GaCo2La2 (R-3m) / MACE-MPA-0 (machine-learned potential) / bulk modulus: 54 GPa
CdMnMg2SeTe3 (Pm) / LDA (remark: not the ground state) / largest local magnetic moment (spin contribution): 4.601 μ_B
AlNi4La (Cmmm) / SevenNet-l3i5 (machine-learned potential) / E_f: -0.49 eV atom⁻¹; vs lab value: AlNi4La (P6/mmm): formation enthalpy -58.6 kcal/mol, or -0.424 eV/atom (aluminum solution calorimetry)
Al2PtCo (P1) / HISS / calculated energy gap: 0.00 eV
BaMnNiP2 (I-4m2), +1.5% shear strain between [001] and [100] / HSE06 / calculated energy gap: 0.00 eV
CuSbTe (Pmn21) / LDA (remark: doubtful: it includes the strain energy of another functional's geometry) / E_f: 0.02 eV atom⁻¹
In2Y2La2O (I4/mmm) / HISS / atomic volume: 27.5 Å³ per atom
Ca5Cd4Al (P4/mmm) / r²SCAN+SOC / atomic volume: 27.4 Å³ per atom
NbAs2 (C2/m), +2.4% (001) biaxial strain, out-of-plane dimension fixed / PBEsol / calculated energy gap: 0.00 eV; vs lab value: unstrained NbAs2 (C2/m): band gap 0 eV (a metal, no gap)
TlBr2I (P63/mmc) / rSCAN (remark: doubtful: it includes the strain energy of another functional's geometry) / E_f: -0.64 eV atom⁻¹
Ga3PAs2 (C2/m), C2/m-ordered, unlike-pair fraction 56% / BEEF-vdW / atomic volume: 19.1 Å³ per atom
Ta2AgCo3Ni2 (Cmmm) / MACE-MPA-0 (machine-learned potential) / G_VRH: 100.9 GPa / Hill-averaged Young's modulus: 262.2 GPa / VRH Poisson's ratio: 0.299 / longitudinal wave velocity of the polycrystalline aggregate: 5.377 km s⁻¹ / transverse wave speed cT in a polycrystalline solid: 2.879 km s⁻¹ / Debye temperature from elastic constants: 406.9 K
Sn3In2Pd3 (R-3m) / r2SCAN / N(E) within ~0.2 eV of EF: 0.343 states/eV per atom
Au2PbBaAs2 (P-3m1), (11-20)-plane biaxial strain: -0.8% / r2SCAN / unit-cell parameter a: 4.470 Å / c-axis length: 8.696 Å / mass density: 9.734 g/cm³ / average nearest-neighbor distance: 2.826 Å / shortest Au–neighbor distance in the first coordination shell: 2.595 Å / distance from Au to its farthest first-shell neighbor: 2.603 Å
Nb2VCN2 (P-3m1), with the lattice vectors of TaNb2CN2 / r2SCAN / net spin moment: 0.35 Bohr magnetons per atom
WO3 (Pbcn), -3% biaxial strain in the (001) plane / HSE06 / atomic volume: 13.4 Å³ per atom; vs lab value: unstrained WO3 (P21/c): volume 13.22 Å³/atom (diffraction)
ordered NbRuGe0.5Si0.5 (Pmc21) / OFR2 / N(E) within ~0.4 eV of EF: 0.664 states/eV per atom
Ni6Pt2LaCaB2 (P6/mmm) / vdW-DF (remark: doubtful: it includes the strain energy of another functional's geometry) / E_f: -0.53 eV atom⁻¹
MoNb3N4 (P-6m2), (0001)-plane biaxial strain: +1% / r2SCAN / relative change in the (0001) interplanar spacing: -0.557 %
Pt3HfSe6Te2 (P3m1) / LDA / calculated energy gap: 0.00 eV
Cs2CrClBr5 (I4mm), spins alternating (001) planes / PBEsol / unit-cell parameter a: 7.199 Å / c-axis length: 10.97 Å / mass density: 4.399 g/cm³ / average nearest-neighbor distance: 2.678 Å
SnMgS2 (I-42d) / r2SCAN / electron band mass: 0.52 m_0
GaScB2O6 (R-3) / HSE06 / electron band mass: 1.60 m_0
Al2InVCa2S8 (P-42m) / PET-OMat-S (machine-learned potential) / E_f: -1.20 eV atom⁻¹